DFT results

With DFT-PBEsol, we obtain for monoclinic Nb$_{2}$CoCu (Pm) a density of 9.124 g/cm³, a mean distance to the nearest neighbour of 2.582 Å, a lattice constant a of 2.719 Å, a lattice constant b of 4.363 Å, a lattice constant c of 4.746 Å and a β of the conventional cell of 94.70 °.

Calculations on IrRhPt6 (P-6m2) with DFT-PBEsol yield a density of states within about 0.2 eV of the Fermi level of 1.824 states/eV per atom.

Calculations on PbGeS2 (Pmc21) (-1.5% uniaxial strain along [100]) with optB88-vdW yield a mean electron mass of 0.62 m_e.

Calculations on trigonal Sr$_{5}$V$_{3}$Mn$_{2}$O$_{15}$ (P$\bar{3}$m1) with DFT-r2SCAN yield a net moment of 0.36 μB/atom.

Calculations on tetragonal Tl$_{2}$CdGeTe$_{4}$ (I$\bar{4}$2m) (+1% uniaxial strain along [001]) with DFT-PBEsol yield a theoretical band gap of 0.00 eV.

With DFT-PBE, we obtain for LiSc2Ga2 (P4/mbm) (-2.4% biaxial strain in the (100) plane) a volume of 19.0 Å³/atom.

Calculations on tetragonal KYCr$_{2}$O$_{6}$ (P4/mmm) with DFT-PBE yield a theoretical band gap of 0.00 eV.

Calculations on zinc-blende cadmium telluride (F$\bar{4}$3m) (-1.6% uniaxial strain along [001]) with MACE-MPA-0 (machine-learned potential) yield a lowest optical phonon at the zone centre (negative if imaginary) of 122.7 cm⁻¹.

With EDIP (force field), we obtain for wurtzite silicon carbide (started as wurtzite) a bulk modulus of 226 GPa. Experimentally, SiC (phase not stated) has a bulk modulus of 214 GPa (polycrystal, ultrasonic).

With LDA+U, we obtain for NbHfO4 (Cmmm) (at 8 GPa) a density of states within about 0.2 eV of the Fermi level of 0.469 states/eV per atom.

With DFT-PBEsol, we obtain for orthorhombic SrTiO$_{3}$ (STO) (Amm2) (at 3 GPa) (remark: without LO-TO splitting) a top optical phonon of 553 cm-1. Measurements on SrTiO3 (cubic perovskite, Pm-3m) at ambient pressure find a highest zone-centre phonon of 546.1 cm⁻¹ (single crystal, 300 K, FTIR reflectivity).

Calculations on rhombohedral ordered Ba$_{0.5}$Sr$_{0.5}$HfO$_{3}$ (R3m) (on the lattice of BaSrTi2O6) with DFT-PBE yield a mean distance to the nearest neighbour of 2.172 Å and a mean distance from the Hf site to its 3 nearest neighbours of 2.007 Å.

Calculations on monoclinic ordered Ga$_{0.2}$Al$_{0.8}$P (Cm) with PET-OMAD-S+D3(BJ) (machine-learned potential) yield an energy of formation of -0.48 eV/atom.

With DFT-PBE, we obtain for orthorhombic AsBiO$_{4}$ (Cmcm) a hole mass (harmonic mean over directions) of 0.615 m_e, a shear modulus (Hill average) of 26.51 GPa, a Young's modulus (Hill average) of 67.62 GPa, a Poisson's ratio (Hill average) of 0.276 and a longitudinal speed of sound in a polycrystal of 3.804 km/s.

Calculations on orthorhombic LuInSn (Imma) with PET-OMAD-S (machine-learned potential) yield a shear modulus (Hill average) of 19.81 GPa and a Young's modulus (Hill average) of 54.02 GPa.

Calculations on monoclinic LiAlW$_{2}$O$_{8}$ (P2) with DFT-PBE yield an energy of formation of -2.35 eV/atom.

With PET-OMat-S (machine-learned potential), we obtain for monoclinic PtCo$_{3}$Ti$_{2}$Si$_{2}$ (Pm) a volume of 13.1 Å³/atom.

With DFT-r2SCAN, we obtain for orthorhombic Ba$_{2}$SrHfTi$_{2}$O$_{9}$ (Cmmm) (-1% biaxial strain in the (001) plane) a lattice constant a of 5.640 Å, a lattice constant b of 16.89 Å, a lattice constant c of 4.069 Å, a density of 6.688 g/cm³, a mean distance to the nearest neighbour of 2.137 Å and a shortest distance from Sr to its first shell of neighbours of 2.797 Å.

Calculations on orthorhombic WMo$_{2}$Si$_{6}$ (C222) (+0.75% biaxial strain in the (010) plane) with DFT-PBEsol yield a volume of 13.4 Å³/atom.

With PET-OMat-S (machine-learned potential), we obtain for orthorhombic AgBiS$_{2}$ (silver bismuth disulfide) (Amm2) an energy of formation of -0.14 eV/atom. Experiment gives AgBiS2 (phase not stated) a formation enthalpy of -118.6 kJ/mol, or -0.3073 eV/atom (298 K, EMF).

With DFT-r2SCAN, we obtain for Fe3Pd4Pt (I4/mmm) a net moment of 1.41 μB/atom.

With DFT-PBEsol, we obtain for Fe3PtNi2 (P4/mmm) (on the lattice of Fe3PtPd2) a net moment of 1.73 μB/atom.

Calculations on rhombohedral ordered Mg$_{0.5}$Zn$_{0.5}$O (R3m) with DFT-PBE (remark: doubtful: it includes the strain energy of another functional's geometry) yield an energy of formation of -1.99 eV/atom.

With DFT-PBEsol, we obtain for tetragonal SrTiN$_{2}$ (P4/nmm) (at 5 GPa) (remark: doubtful) a mean electron mass of 0.20 m_e.

With PBE0, we obtain for orthorhombic ordered Ti$_{0.5}$Hf$_{0.5}$O$_{2}$ (Cmmm) a theoretical band gap of 4.37 eV. Measurements on Ti0.5Hf0.5O2 (orthorhombic, Pbcn) find an optical gap of 3.42 eV (nanostructure, nanocrystalline sputtered film, allowed indirect transition, optical transmission).

With PBE+D3(BJ), we obtain for trigonal ordered W$_{0.5}$Mo$_{0.5}$SSe (P3m1) (at 0.5 GPa) a theoretical smallest direct gap of 1.225 eV. Experiment gives W0.5Mo0.5SSe (alloy, P63/mmc) an optical gap of 1.74 eV (nanostructure, UV-Vis absorbance).

With DFT-PBE, we obtain for cubic Ge$_{5}$C$_{3}$ (P$\bar{4}$3m) (-1% uniaxial strain along [001]) a lowest optical phonon at the zone centre (negative if imaginary) of 135.5 cm⁻¹.

Calculations on 3R-WS2 (R3m) with r²SCAN+D3(BJ) yield a volume of 18.0 Å³/atom. Experiment gives it a volume of 17.74 Å³/atom (diffraction).

With PET-OMat-S (machine-learned potential), we obtain for trigonal ordered Ge$_{0.5}$SiSn$_{0.5}$C (P3m1) (+0.75% biaxial strain in the (0001) plane) an energy relative to the unstrained cell of 1.195 meV/atom and a mean in-plane stress, positive in tension of 1.607 GPa.

Calculations on monoclinic C$_{7}$Si$_{5}$ (C2) with PET-MAD-S 1.6 (machine-learned potential) yield an elastic Debye temperature of 1194 K.

With DFT-PBEsol, we obtain for Cs2Ag2TiSe4 (P42/mcm) (on the lattice of Cs2Ag2TiS4) (remark: without LO-TO splitting) a top optical phonon of 344 cm-1.

Calculations on tetragonal CaHfAg$_{2}$Sn$_{4}$ (P4/mmm) with PET-OMat-S (machine-learned potential) yield a lowest optical phonon at the zone centre (negative if imaginary) of 47.32 cm⁻¹.